We ran PBE0@PBE on the (010) surface plane of monoclinic ordered Ga$_{0.5}$Al$_{0.5}$BN$_2$ [Cm, monoclinic] (t$_{film}$ = 7.1 Å) and found that its ionization potential is 6.54 eV.
When a neutral In-on-Sb antisite (site 1 of 2) in a sheet of ScInSb2Te6 (20-atom cell) is calculated with GGA-PBEsol, the height difference Δz between the highest and lowest atoms is 7.189 Å, the mean outward relaxation of the nearest neighbours around the defect is -0.030 Å and the largest displacement of a host atom is 0.062 Å.
We ran DFT-LDA on the (11-20) surface of HgSbTe2 [P-6m2] (5.2 Å film) (remark: doubtful) and found that its DOS within ~0.2 eV of E$_F$ is 0.396 states/eV per atom.
When the point defect Pb$_\text{Al}$ in rhombohedral ordered Ga$_{0.5}$Al$_{0.5}$As$_{0.5}$Sb$_{0.5}$ [R3m, rhombohedral] (1 in every 7 substituted) is calculated with GGA-PBE (remark: doubtful: it includes the strain energy of another functional's geometry), the energy of substitution is 1.24 eV.
When the neutral point defect Si$_\text{Co}$ in CaF2-type CoSi$_2$ (calculated in a cell of 24 atoms) is calculated with GGA-PBE, the DOS within ~0.4 eV of E$_F$ is 0.259 states/eV per atom.
When tetragonal Sc$_2$InN$_3$ [I4/mmm, tetragonal] is calculated with GGA-PBE, the lattice parameter a is 3.236 Å and the cell length c is 13.83 Å.
When the point defect Cd$_\text{Ga}$ in rhombohedral ScGaO$_3$ [R3c, rhombohedral] (1 in every 8 substituted) is calculated with GGA-PBE, the net spin magnetisation per cell is 1 Bohr magnetons and the largest local spin magnetic moment μ$_{spin}$ is 0.089 Bohr magnetons.
We ran GGA-PBEsol on Sb2RuFeO6 [R3] and found that its ΔE$_f$ is -1.12 eV atom⁻¹.
We ran r²SCAN on a neutral Ga vacancy (site 3 of 3) in Ga5AlSb6 [P2] (24-atom cell, from the pure elements) and found that its ΔE$_f$ is 2.47 eV.
We ran GGA-PBEsol on cubic NaI [Fm-3m, cubic] and found that its atomic volume is 32.9 Å³/atom. Experiment gives it a volume of 33.90 Å³/atom (diffraction).
When the neutral point defect Si$_\text{Au}$ in orthorhombic CoAuSi$_2$ [Pmn2$_1$, orthorhombic] (32 atoms per supercell, pure elements as reference) is calculated with PET-OMat-S (machine-learned potential), the ΔE$_f$ is 0.40 eV.
When a neutral O vacancy (site 2 of 2) in GeSiO4 [C2221] (24-atom cell, from the pure elements) is calculated with GGA-PBEsol, the ΔE$_f$ is 4.03 eV.
We ran GGA-PBEsol on the neutral point defect V$_\text{O}$ (site 1 of 3) in tetragonal Ru$_4$Pb$_4$O$_{13}$ [I-4m2, tetragonal] (calculated in a cell of 42 atoms) and found that its DOS within ~0.4 eV of E$_F$ is 0.556 states/eV per atom.
When the (11-20) surface plane of rhombohedral InScZnO$_4$ [R3m, rhombohedral] (t$_{film}$ = 3.4 Å) is calculated with PW91 (remark: doubtful: it includes the strain energy of another functional's geometry), the surface energy σ is 0.96 J m-2.
When the neutral point defect V$_\text{Si}$ (site 3 of 8) in trigonal SnGe$_3$Si$_8$ [P3m1, trigonal] (36 atoms per supercell, pure elements as reference) is calculated with PW91 (remark: doubtful: it includes the strain energy of another functional's geometry), the ΔE$_f$ is 0.87 eV.
We ran RPBE on the (100) surface plane of orthorhombic PdNiGe$_2$ [Pmn2$_1$, orthorhombic] (t$_{film}$ = 7.0 Å) and found that its calculated electronic band gap is 0.00 eV.